Crystal; Space group; System; Theory; Remark; Result; measured
InNiF6; R-3, rhombohedral; [0001] axis strained by +3%, remaining dimensions unchanged; r2SCAN; -; lowest optical phonon at the zone centre (negative if imaginary) 127.2 cm⁻¹; -
NiCu2; I4/mmm; -; r²SCAN+rVV10; -; volume 11.0 Å³ per atom; -
TiFeMo; Imma, orthorhombic; -; r2SCAN; -; lowest optical phonon at the zone centre (negative if imaginary) 100.7 cm⁻¹; -
3R-NbS2; R3m; -; PBEsol+DMFT; -; "largest lasting moment of a d shell in the paramagnet 0.248 μB; largest instantaneous moment of a d shell 1.689 μB; mass enhancement of the quasiparticles 1.179"; -
Ba2AuCu; Fm-3m; -; vdW-DF-cx; doubtful; mean Fermi velocity 4.847 10⁵ m/s; -
SrPdAg4; P-6m2, hexagonal; -; HSE06; -; volume 21.4 Å³ per atom; -
LiTiRuSb; F-43m, cubic; -; PBEsol; -; electron effective mass 0.83 electron masses; -
Ca5B3O9F; Cm, monoclinic; -; PBEsol; -; volume 12.4 Å³ per atom; volume 12.59 Å³/atom (diffraction)